At the SCAN level, hexagonal zinc molybdenum oxide Zn2Mo3O8 (space group P63mc) shows a lattice constant a of 5.755 Å and a cell length c of 9.897 Å. As measured, Zn2Mo3O8 (P63mc) has a = 5.782, c = 9.934 Å (293 K, diffraction).
According to DD-RSH-CAM with spin-orbit coupling, hexagonal LaBr3 (structure from r2SCAN with the rVV10 vdW correction) has a calculated lowest direct bandgap of 5.44 eV. Experimentally, LaBr3 (P63/m) has a band gap of 5.3 eV.
According to r²SCANh, M'-TaYO4 (space group P2/c) (structure relaxed at the r²SCAN level) has a calculated lowest direct bandgap of 5.87 eV. When TaYO4 (C2/c) is measured, the band gap is 5.0 eV (transmittance).
According to revPBE, theta-Al13Fe4 (space group C2/m) has a local spin moment on Fe of 0.00 μ_B.
According to r²SCAN+rVV10, rutile MnF2 (remark: the highest polar mode's) has a zone-center TO phonon frequency of 375 cm⁻¹.
According to DFT (PBEsol), cubic scandium fluoride ScF3 (space group Pm-3m) has a lattice constant a of 4.021 Å. Measurements on it find a = 4.011 Å (cubic ReO3-type, synchrotron X-ray powder diffraction).
At the r²SCAN0 level, corundum-type Ti2O3 (space group R-3c) shows an average volume per atom of 10.6 Å3/atom. Experimentally, it has a volume of 10.53 Å³/atom (diffraction).
According to optB86b-vdW, sapphire (Al2O3) has a lattice constant a of 4.791 Å and a cell length c of 13.057 Å. In the lab, it shows a = 4.758 Å (sapphire).